First-principles data

According to r²SCAN, the (11-20) surface of potassium nitrate (space group R3m, #160) (thickness t = 8.3 Å) has an average nearest-neighbour interatomic distance of 1.556 angstrom, a film thickness measured between the outermost atomic centers of 7.035 angstrom and a smallest interatomic separation of 1.257 angstrom. According to r²SCAN, K2NO8I (space group I-4m2) (remark: doubtful: the average over energy may be far from the value at the Fermi level itself, and can even change the other way) has a DOS near E<sub>F</sub> (about ±0.4 eV) of 0.635 states/eV per atom. When GaAl3O6 (alloy, R-3c) is measured, the band gap is 7.88 eV (film, XPS energy-loss onset). According to HSE06@PBE, a neutral oxygen vacancy (VO) (site 1 of 2) in GaAl<sub>3</sub>O<sub>6</sub> (space group R3, #146) (40-site supercell) has a calculated largest E<sub>g</sub> near the Fermi energy of 4.660 eV and a calculated electronic gap between occupied and empty levels of 4.660 eV. According to RPBE, Ga<sub>4</sub>Sb<sub>3</sub>As (space group P-43m, #215) (remark: doubtful: it includes the strain energy of another functional's geometry) has a mixing enthalpy with respect to F-43m GaAs and F-43m GaSb of 19.78 meV per atom. According to LDA, a two-dimensional (2D) nanosheet of Sn<sub>3</sub>S<sub>5</sub>Se (space group Cm, #8) (2-layer) (remark: doubtful) has a valence band maximum below the vacuum level of 6.27 eV. As measured, GdN (Fm-3m) has a volume of 15.62 Å³/atom (diffraction). According to PET-OMat-S (machine-learned potential), GdN (space group Fm-3m) has a mean atomic volume of 15.5 Å^3/atom. According to rev-vdW-DF2, a two-dimensional (2D) nanosheet of Mo<sub>2</sub>SeTe<sub>3</sub> (space group P2<sub>1</sub>/m, #11) (1 monolayer) has a calculated E<sub>g</sub> (direct) of 1.166 eV. According to PET-MAD-S 1.6 (machine-learned potential), CaMgZn<sub>2</sub>Sn<sub>2</sub>Se<sub>8</sub> (space group C2, #5) (remark: doubtful: the cell and its end members may not have kept one structure) has a mixing enthalpy with respect to Aem2 MgZnSnSe<sub>4</sub> and Aem2 CaZnSnSe<sub>4</sub> of 18.06 meV per atom. In experiments on SrBi2O6 (P-31m), the volume is 15.77 Å³/atom (diffraction). According to PET-OMat-S (machine-learned potential), SrBi<sub>2</sub>O<sub>6</sub> (space group P-31m, #162) has a mean atomic volume of 16.8 Å^3/atom. According to SCAN, fluorite-type Al2Cu (space group Fm-3m) has a DOS near E<sub>F</sub> (about ±0.4 eV) of 0.260 states/eV per atom. According to PBE, a neutral boron vacancy (VB) in calcite-type gallium borate (supercell size: 40 atoms, reference: pure elements) has a defect formation energy of 10.23 eV. According to PET-MAD-S 1.6 (machine-learned potential), Ge3Sn3P5N3 (space group P-6) has an isotropic shear modulus μ (Hill approximation) of 28.84 GPa, an E<sub>Hill</sub> of 71.85 GPa, a C<sub>11</sub> of 82.20 GPa, a C<sub>12</sub> of 27.45 GPa, a C<sub>13</sub> of 16.86 GPa and a C<sub>33</sub> of 144.8 GPa. At the PBE level, Au3NbSe3S (space group R3m) shows a reciprocal of the direction-averaged inverse hole effective mass of 0.458 m_e, an isotropic shear modulus μ (Hill approximation) of 17.28 GPa, an E<sub>Hill</sub> of 43.98 GPa and a maximum zone-centre vibrational frequency of the computational cell of 359.2 cm^-1. In experiments on CuInSe2 (I-42d), the highest zone-centre phonon is 212 cm⁻¹ (unpolarised far-infrared reflectivity). At the PBEsol level, CuInSe2 (space group P3m1) (remark: without LO-TO splitting) shows a highest Γ-point phonon frequency of 224 cm^-1. According to HSE06@PBE, the (11-20) surface of Cd<sub>2</sub>ZnSTe<sub>2</sub> (space group P3m1, #156) (thickness t = 4.3 Å) has a calculated E<sub>g</sub> (direct) of 2.917 eV. According to r²SCAN, Si substituting for Sb (site 1 of 8) in GaAlSb2 (space group Cm) (6.25% Si) has a calculated largest E<sub>g</sub> near the Fermi energy of 0.916 eV and a calculated electronic gap between occupied and empty levels of 0.000 eV. According to PBEsol, the (100) surface of Hg<sub>2</sub>ZnSeTe<sub>2</sub> (space group Imm2, #44) (thickness t = 8.8 Å) has a surface energy of 0.20 J/m². At the vdW-DF2 level, a neutral tungsten vacancy (VW) in WMoSe<sub>4</sub> (space group Pmmn, #59) (24-site supercell) shows a M<sub>tot</sub> per cell of 0.001 μ_B and a largest local spin magnetic moment μ<sub>spin</sub> of 0.000 μ_B. According to HSE06@PBE, carbon replacing nitrogen (CN) (next to 3 Si) in Ge<sub>3</sub>Si<sub>3</sub>N<sub>8</sub> (space group P-6, #174) (substituted fraction x = 1/16) (remark: doubtful) has a calculated largest E<sub>g</sub> near the Fermi energy of 1.861 eV. At the r²SCAN level, Na2Li4CdCl8 (space group I4/mmm) shows an effective mass of electrons of 0.52 m_e. According to AM05, the (010) surface of C54 TiSi2 (space group Fddd) (6.2 Å film) has a DOS near E<sub>F</sub> (about ±0.2 eV) of 0.631 states/eV per atom. At the PBE level, Li<sub>2</sub>TaNbO<sub>6</sub> (space group C2, #5) shows a formation energy from the elements of -2.63 eV per atom. At the PBE level, the (100) surface of HfO2 (space group Pca21) (5.2 Å film) shows a valence band maximum below the vacuum level of 7.43 eV. According to PBEsol, silver replacing cadmium (AgCd) (site 3 of 6) in Cd<sub>6</sub>S<sub>5</sub>Se (space group P3m1, #156) (16.7% Ag substitution) has a cell parameter a of 4.116 angstrom, a c lattice constant of 20.32 angstrom, an average nearest-neighbor distance at the 4-coordinate dopant site of 2.497 angstrom and a volume change per atom of -2.069 %.